compound & space group & system & functional & remark & result & lab value \\
\hline
thallium bismuth selenide & #166 & neutral Bi$_{\mathrm{Tl}}$, 28-atom supercell, +1.2% in-plane biaxial strain, (0001)-oriented in the ordered crystal's frame & DFT (PBEsol) & doubtful & net spin magnetization integrated over the cell 0.163 Bohr magnetons; largest single-site spin moment (m$_{max}$) 0.022 Bohr magnetons & - \\
HfSSe & - & neutral Va$_{\mathrm{Hf}}$ (next to 1 S and 5 Se) in a sheet, cell size N$_{atoms}$ = 27 & HSE06 hybrid DFT & doubtful & EA 4.5 eV & - \\
MgZnO2 & R-3m & neutral Li interstitial, 28-atom cell & PBE+D3 & - & computed widest band gap in the vicinity of the Fermi level 2.639 eV; computed highest occupied to lowest unoccupied eigenvalue gap 0.000 eV & Mg0.5Zn0.5O (alloy): band gap 4.5 eV (film) \\
half-Heusler TiPtSn & F-43m & neutral O interstitial, 24-atom cell, from the pure elements & DFT (PBEsol) & doubtful: it includes the strain energy of another functional's geometry & formation energy -0.8 eV & - \\
Pd$_5$Ca & #191 & Ag$_{\mathrm{Pd}}$ (8-fold site), 1 out of 30 & DFT-LDA & doubtful: it includes the strain energy of another functional's geometry & ΔE$_{sub}$ 0.3 eV & - \\
Ni$_3$Zr$_3$Sb$_4$ & #220 & neutral Va$_{\mathrm{Ni}}$, 40-atom supercell, referenced to the pure elements & DFT (PBEsol) & - & formation energy 1.3 eV & - \\
InGaN2 & R3m & neutral O interstitial, 28-atom cell & DFT-LDA & - & computed widest band gap in the vicinity of the Fermi level 0.437 eV; computed highest occupied to lowest unoccupied eigenvalue gap 0.437 eV & In0.5Ga0.5N (alloy, wurtzite, P63mc): band gap 1.75 eV (film, 295 K, optical absorption) \\
MoTa & #65 & Nb$_{\mathrm{Mo}}$, 12.5% Nb substitution & DFT (PBEsol) & - & density of electronic states g(E) within roughly 0.4 eV on either side of the Fermi level 0.775 states/eV per atom & - \\
manganese dioxide & - & (100) slab, ~9 Å thick, outermost O replaced by Se & r2SCAN meta-GGA & - & magnetic moment 1.0 Bohr magnetons per atom & - \\
In$_2$AgLi$_2$ & #160 & - & PET-MAD-S 1.6 (machine-learned potential) & - & bulk modulus 46 GPa & - \\
ferroelectric sodium nitrite(010) surface & - & t$_{film}$ = 10.8 Å & DFT (PBEsol) & - & computed minimum direct band gap 2.066 eV & bulk NaNO2 (Imm2): optical gap 3.14 eV (293 K) \\
MoNbS$_4$ & #12 & 2D form, thickness 1 layer & vdW-DF-C09 & - & electron work function 6.0 eV & - \\